Calculated properties

Al5As10B2Ga3 in R3m, rhombohedral by PET-OMat-S (machine-learned potential) -> ΔEf -0.21 eV per atom
PTe3Zn in C2/m, monoclinic by hybrid DFT (HSE06) -> computed minimum direct band gap 1.031 eV
ordered Si0.5Ge0.25Sn0.25 in P3m1, trigonal, Ga(Si) (next to 1 Si and 3 Sn), site fraction 1/18 by DFT-LDA (remark: doubtful: it includes the strain energy of another functional's geometry) -> substitution energy 0.06 eV
Cu(311) slab in Fm-3m, cubic, film 10.8 angstroms in thickness by DFT (PBE) -> E_vac − EF 4.07 eV; vs measured: work function = 4.42 eV ((311) face)
HfTi2C3 in P-3m1, Zr substituting for Hf, 1 in 4 by DFT (PBE) -> D(E) averaged from about 0.4 eV below to about 0.4 eV above EF 0.159 states/eV per atom
copper hafnium phosphide Cu2HfP2 in P-3m1, trigonal, (0001) surface, film 18.3 angstroms in thickness by DFT (r2SCAN) (remark: doubtful: it includes the strain energy of another functional's geometry) -> surface formation energy 0.70 J/m2
Mg3Si2GeN6 in P31m by PET-OMAD-S (machine-learned potential) -> atomic volume 11.2 Å3/atom
PdAu in Pm-3m, (110) surface, 9.1 Å film by EAM (force field) -> surface formation energy 1.24 J/m2